Calculated properties

monoclinic Sc4HfZrN4 (C2/m, no. 12) by PBEsol -> theoretical E_gap 0.00 eV
tetragonal BeAg2PbTe4 (I-42m, no. 121) by PBEsol -> formation energy from the elements -0.08 eV/atom
cubic BeZn3Se4 (P-43m, no. 215) by PET-OMAD-S+D3(BJ) (machine-learned potential) -> average volume per atom 20.2 A^3/atom
tetragonal AgCd2GaTe4 (I-42m, no. 121), ε_biax = -0.5% in the (001) plane by r2SCAN -> ΔE vs. the undeformed cell 0.222 meV atom⁻¹, mean in-plane stress (negative in compression) -0.219 GPa
CsRbSrTe2O8 (R3m) by HISS -> theoretical E_gap 5.63 eV
tetragonal Na6S2Se (I4/mmm, no. 139) by r2SCAN -> calculated density 2.162 g/cm3, average distance from each atom to its closest neighbor 2.846 Å, cell parameter a 4.666 Å, unit-cell edge length c 19.83 Å, average first-shell bond length around the Na site 3.086 Å
hexagonal LaPd2Ga3 (P6/mmm, no. 191) by r2SCAN -> calculated density 8.467 g/cm3, average distance from each atom to its closest neighbor 2.742 Å, cell parameter a 5.431 Å, unit-cell edge length c 4.307 Å, mean Pd-site bond distance (CN = 6) 2.664 Å [measured: a = 5.444, c = 4.276 Å (diffraction)]
tetragonal Y3LuZn2In2 (I4mm, no. 107) by PBEsol -> formation energy from the elements -0.45 eV/atom